Calculated properties

## Sr2NiSi3 (P-62m)
r2SCAN results
crystal density: 4.00 g cm⁻³
E_hull (compound itself excluded from the hull): 39 meV atom⁻¹
cohesive energy E_c: 4.23 eV/atom
total density of states (TDOS) at E_F: 0.41 per eV per atom

## PdCd2Ga (P63/mmc)
r2SCAN results
shear modulus: 42 GPa
tensile modulus: 110 GPa

## La4GeSbTe2 (P2/m)
PBEsol results
bulk modulus: 59 GPa

## MnPt8 (I4/mmm)
r2SCAN results
E_f: -0.24 eV/atom

## InSe3 (P1)
HSE06 results
magnetization M: 0.00 μ_B/atom

## CuCdAlS3 (C222)
r2SCAN+rVV10 results
calculated VBM–CBM gap: 1.44 eV

## ordered Mg0.5Cd0.5Se (P-4m2)
r2SCAN+rVV10 results
r2SCAN-BTE κ_l ∥ a at room temperature: 7.21 W/(m K)
κ_ph(300 K) parallel to b from the Peierls–Boltzmann equation at the r²SCAN level: 7.21 W/(m K)
lattice thermal conductivity along [001] at room temperature obtained by solving the BTE with r2SCAN force constants: 6.00 W/(m K)
MFP below which phonons contribute 50% of κ_lat at room temperature (r²SCAN, BTE): 71.8 nm
mean κ_lat at room temperature with no phonon–isotope scattering (r2SCAN phonon BTE): 7.02 W/(m K)
4-phonon to total scattering rate ratio for heat-carrying modes (phonon BTE, r2SCAN, 300 K): 21.6 %

## FeCr2S4 (iron chromium sulfide) (C2/m)
Boltzmann equation in the hybrid HSE06 results
remark: without scattering by spins
highest-to-lowest directional ratio of lattice thermal conductivity κ_l at room temperature obtained by solving the BTE with HSE06: 2.42
lattice thermal conductivity along the least conductive direction at room temperature (BTE, HSE06): 3.82 W/(m K)
direction-averaged lattice thermal conductivity κ_lat at room temperature from the HSE06 phonon BTE: 6.48 W/(m K)
directionally averaged HSE06 κ_L at room temperature with 50 nm grains: 4 W/(m K)
lab value: FeCr2S4 (Fd-3m): thermal conductivity = 2.8 W/(m K) (polycrystal, 295 K, comparison method at room temperature)

## Ag2CdSnTe2Se2 (P1)
r2SCAN+rVV10 results
atomic volume: 30.3 Å³/atom

## orthorhombic chromium vanadate
HSE06, on the structure from r2SCAN+U results
ion-clamped dielectric constant: 4.61

## Sr2Au6Ge3 (R-3c), (10-14) surface
r2SCAN results
E_surf: 0.61 J m-2

## Ti3CrAl2 (P-3m1)
r2SCAN results
E_f: -0.28 eV/atom

## Sr3Ga2O6 (Pbcn), temperature: 300
Boltzmann equation in r2SCAN results
directionally averaged lattice thermal conductivity κ_L at room temperature from the r2SCAN phonon BTE: 1.28 W/(m K)
lattice contribution to the thermal conductivity along the least conducting axis at room temperature, calculated by solving the BTE with the r²SCAN functional: 0.93 W/(m K)
ratio of largest to smallest principal lattice thermal conductivity at room temperature from the phonon Boltzmann equation at the r²SCAN level: 1.62
mean relative phonon linewidth at room temperature (r2SCAN): 6.5 %

## Li3N (lithium nitride) (P63/mmc)
AMSET without the carriers' screening of phonons (r2SCAN's bands fitted to HSE06's, with spin-orbit coupling) results
polar optical phonon (POP) fraction of intrinsic electron scattering at 600 K: 99 %
thermoelectric power factor (PF) anisotropy ratio, best/worst axis, with electron doping optimised for the best axis (AMSET, T = 600 K): 1.5
AMSET-calculated best-axis power factor (PF) at 600 K, maximized over electron concentration: 7.0 μW/(cm K²)
electrical conductivity at an electron concentration of 10¹⁹ cm⁻³ and 600 K (AMSET): 51 S/cm
AMSET carrier mobility at an n-type doping level of 10¹⁹ cm⁻³ and T = 600 K: 32 cm² V⁻¹ s⁻¹

## Mg2Ge2AsP3 (C2), (210) surface
r2SCAN results
E_surf: 0.80 J m-2

## Ruddlesden-Popper strontium orthotitanate(001) surface (I4/mmm)
r2SCAN+rVV10 results
ionisation energy: 4.24 eV

## LaBiO3 (R3c)
r2SCAN results
lattice thermal conductivity along the most conductive direction at room temperature (BTE, r2SCAN): 2.70 W/(m K)

## Cu2ZnIn2S5 (Cm)
r2SCAN+rVV10 with independent particles and HSE06's gap, where absorption reaches 1 per μm results
photon energy at which the absorption coefficient reaches 1 μm⁻¹: 1.29 eV

## ZrCoSi (Pnma)
r2SCAN results
calculated VBM–CBM gap: 0.00 eV

## Ac2MgO2 (I4/mmm)
Meep, on r2SCAN results
polarization extinction ratio (PER) of the wire grid at 365 nm: 10.8 dB
TM transmittance of the wire-grid polarizer at 365 nm: 56 %

## ZnAl2O4 spinel (Fd-3m)
Boltzmann equation in r2SCAN results
off-diagonal share of the lattice thermal conductivity at room temperature from r2SCAN Boltzmann transport: 3.32 %
ratio of largest to smallest principal lattice thermal conductivity at room temperature from the phonon Boltzmann equation at the r²SCAN level: 1.00
lattice contribution to the thermal conductivity along the least conducting axis at room temperature, calculated by solving the BTE with the r²SCAN functional: 29.18 W/(m K)
mean fractional phonon linewidth at room temperature from r²SCAN Boltzmann transport calculations: 0.80 %
r2SCAN direction-averaged lattice thermal conductivity κ_L at room temperature: 29.18 W/(m K)
lab value: thermal conductivity = 27.3 W/(m K) (ceramic, 97.0% dense, xenon flash)

## mullite-type Bi2Ga2Al2O9
r2SCAN results
CBM effective mass: 0.63 m0

## NaSbI4 (P2/c)
r2SCAN+rVV10 results
shear modulus: 6 GPa
tensile modulus: 16 GPa

## ordered GaSb0.5P0.5 (I-42d)
HSE06 results
calculated VBM–CBM gap: 1.60 eV